First-principles data

WMo2ReS8 (space group P-6m2) / PBE+rVV10L / calculated band gap E_g 0.00 eV
PbTiO2Se (space group P4/mmm), on the lattice of PbTiO2S / HSE / calculated E_g^dir 0.388 eV
Ir / SevenNet-0 (machine-learned potential) / VRH shear modulus G 64.70 GPa / Hill Young's modulus E_H 181.7 GPa / C11 372.4 GPa / C12 289.0 GPa / C44 86.84 GPa [experiment: shear modulus 209.86 GPa, Young's modulus 517 GPa (fcc, 293 K, static), C11 600 GPa (single crystal, 294 K), C12 249 GPa (fcc), C44 270 GPa (0 K)]
YPbPS (space group P4/mmm) / MACE-MPA-0 (machine-learned potential) / VRH shear modulus G 34.38 GPa / Hill Young's modulus E_H 88.24 GPa / C11 111.5 GPa / C12 69.75 GPa / C13 25.70 GPa / C33 146.0 GPa
L12 Ni3Si / GGA-PBEsol / isotropic Poisson ratio (VRH) 0.289 / polycrystalline longitudinal sound velocity 6.999 km/s / polycrystalline shear wave velocity 3.809 km/s / elastic-constant Debye temperature T_D 579.4 K
NiCr2S4 (space group Fd-3m) / r²SCAN (remark: doubtful) / total magnetic moment per atom 0.59 Bohr magnetons per atom
Hg3SSe2 (space group P-3m1) / AM05 (remark: doubtful) / D(E) averaged from about 0.2 eV below to about 0.2 eV above E_F 0.489 states/eV per atom
ZrSiC2 (space group P3m1) / r2SCAN+D3(BJ)-ATM (remark: doubtful: it includes the strain energy of another functional's geometry) / formation energy -0.14 eV per atom
EuCrPb3 (space group Pbcm) / PBE+U / maximum local spin moment 6.780 μ_B
Mg3Cd5Te8 (space group Amm2), Amm2 order with 38% unlike pairs / GGA-PBE / energy measured from that of the Amm2 ordering with an unlike-pair fraction of 54% -0.370 meV/atom
SiO2 (space group P6422) / WC / calculated E_g^dir 6.290 eV [experiment: SiO2 (P42/mnm): optical gap 8.75 eV (single crystal, 290 K, optical absorption threshold)]
Sr3Ru2O7 (space group I4/mmm), -0.75% uniaxial strain along [110] / GGA-PBE / total magnetic moment per atom 0.33 Bohr magnetons per atom
rhombohedral Sb2Se3 / DFT-LDA / V/N 25.7 Å^3/atom [experiment: Sb2Se3 (Pnma): volume 27.09 Å³/atom (diffraction)]
Cd2InPO2 (space group I4/mmm) / MACE-MPA-0 (machine-learned potential) (remark: without LO-TO splitting) / top zone-centre optical mode 418 cm^-1
AgCuAl (space group P3m1), at 6 GPa / EAM (force field) (remark: without LO-TO splitting) / top zone-centre optical mode 283 cm^-1
LiZnPSe4 (space group I-4) / PET-MAD-S 1.6 (machine-learned potential) / bulk modulus B_0 28 GPa